rock-salt LiCl, -2% biaxial strain parallel to (001)
functional: r2SCAN+D3(BJ)
energy relative to the unstrained cell: 4.028 meV/atom
mean in-plane stress, positive in tension: -2.048 GPa

rock-salt LiBr (Fm-3m)
functional: PBE0@PBE
computed band gap: 7.1 eV
experiment: band gap 7.6 eV

ZrSeTe (P3m1)
functional: r2SCAN+rVV10
density of states within about 0.2 eV of the Fermi level: 0.094 states/eV per atom
shear modulus (Hill average): 20.68 GPa
Young's modulus (Hill average): 50.32 GPa
elastic constant C11: 91.06 GPa
elastic constant C12: 19.65 GPa
elastic constant C13: 9.45 GPa

HfSn2GeO8 (Pmmm), +0.8% biaxial strain parallel to (100)
functional: r2SCAN
computed band gap: 1.9 eV

rock-salt BaSe (Fm-3m)
functional: PBE
volume: 37 Å³/atom
experiment: volume 35.94 Å³/atom (diffraction)

Cd2PCl, sheet
functional: PBE
remark: doubtful
electron affinity: 4.6 eV

Zr3HfO8 (P4/mmm), at 1.5 GPa
functional: HSE06@PBE
computed smallest direct gap: 5.435 eV

half-Heusler TaFeSb
functional: PBE
lattice constant a: 5.953 Å
density: 11.29 g/cm³
mean distance to the nearest neighbour: 2.578 Å
shortest distance from Ta to its first shell of neighbours: 2.578 Å
longest distance from Ta to its first shell of neighbours: 2.578 Å
experiment: a = 5.938 Å (cubic half-Heusler, ceramic, powder XRD)

Tl2DyCuCl6 (Fm-3m), on the lattice of Cs2DyCuCl6
functional: PBEsol
density of states within about 0.2 eV of the Fermi level: 0.772 states/eV per atom
spin polarisation near the Fermi level: -99.92 %
largest spin moment on one atom: 4.658 μB

α-NaAlO2 (R-3m)
functional: PBEsol
computed band gap: 4.9 eV

MgCd2S3 (Imm2), keeping the MgCd2Se3 lattice
functional: PBEsol
mean distance to the nearest neighbour: 2.591 Å
mean distance from the S site to its 4 nearest neighbours: 2.614 Å

W2CoZn2O8 (C2/c)
functional: PBE+U
lattice constant a: 19.43 Å
lattice constant b: 5.870 Å
lattice constant c: 5.372 Å
β of the conventional cell: 90.70 °

Ga5BAs6 (Pmm2)
functional: PET-OMAD-S (machine-learned potential)
volume: 21 Å³/atom

h-BN, P = 1 GPa
functional: GW (G₀W₀@LDA)
computed smallest direct gap: 4.839 eV
experiment: BN (hexagonal layered, P63/mmc): smallest direct gap 6.36 eV (film, 300 K, photocurrent excitation spectroscopy)

Sc5AlN6 (R3)
functional: mBJ
hole mass (harmonic mean over directions): 0.469 m_e

TaW3Se8 (Imm2)
functional: LDA
volume: 20 Å³/atom

Cd5Mg3S7Se (R3m)
functional: PET-MAD-S 1.6 (machine-learned potential)
shear modulus (Hill average): 16.41 GPa
Young's modulus (Hill average): 44.99 GPa
elastic constant C11: 84.85 GPa
elastic constant C12: 46.57 GPa
elastic constant C13: 41.65 GPa
elastic constant C33: 93.81 GPa

ZrSiO4 (Cmmm), P = 3 GPa
functional: PBEsol
longest distance from Si to its first shell of neighbours: 1.878 Å
change in volume: -1.186 %

Zn5S3SeTe (Imm2), -1.5% biaxial strain parallel to (001), zero out-of-plane strain
functional: r2SCAN
remark: doubtful
hole mass (harmonic mean over directions): 0.472 m_e

SiC (P3m1), +3.38% shear strain between [0001] and [1-100]
functional: PBEsol
energy relative to the unstrained cell: 5.921 meV/atom
shear stress: 5.443 GPa

TlBiS2 (R-3m), at 1 GPa
functional: BLYP
computed smallest direct gap: 0.587 eV
experiment: TlBiS2 (R-3m) at ambient pressure: band gap 0.4 eV

CuAlTi2O6 (R3), -2.25% biaxial strain parallel to (0001)
functional: r2SCAN+D3(BJ)-ATM
remark: doubtful
hole mass (harmonic mean over directions): 3.949 m_e

Ti2InS3 (P-3m1)
functional: r2SCAN
computed band gap: 0.0 eV

wurtzite AlAs (P63mc), -1.5% biaxial strain parallel to (0001)
functional: MACE-MPA-0+D3(BJ) (machine-learned potential)
energy relative to the unstrained cell: 5.404 meV/atom
mean in-plane stress, positive in tension: -2.543 GPa